Simulation summary

USiS (P4/nmm) / GGA-PBEsol / calculated density 9.179 g/cc / average nearest-neighbor distance ⟨d$_{NN}$⟩ 2.645 angstrom / unit-cell parameter a 3.712 angstrom / c 7.831 angstrom / average nearest-neighbor distance at the 4-coordinate Si site 2.624 angstrom [expt.: density = 8.42 g/cm³ (tetragonal, calculated from X-ray cell), a = 3.767, c = 8.285 Å (diffraction)]
NbCoNiAl (F-43m), -1% biaxial strain in the (001) plane / GGA-PBEsol / calculated density 7.700 g/cc / average nearest-neighbor distance ⟨d$_{NN}$⟩ 2.553 angstrom / minimum first-shell distance around Ni 2.553 angstrom / distance from nickel to the furthest atom in its first coordination sphere 2.553 angstrom / (001) out-of-plane strain 1.672 %
Ba$_7$Sc$_3$N$_2$ (I4/mmm, #139) / r²SCAN / calculated density 3.828 g/cc / average nearest-neighbor distance ⟨d$_{NN}$⟩ 2.876 angstrom / unit-cell parameter a 5.042 angstrom / c 38.38 angstrom / mean radius of the first coordination shell around the scandium site 3.985 angstrom
MoRuIrO$_6$ (P$\bar{3}$m1, #164), P$\bar{3}$m1 atomic arrangement with 33% mixed pairs / r²SCAN (remark: not the ground state) / calculated density 9.185 g/cc / average nearest-neighbor distance ⟨d$_{NN}$⟩ 2.085 angstrom / unit-cell parameter a 3.488 angstrom / c 16.65 angstrom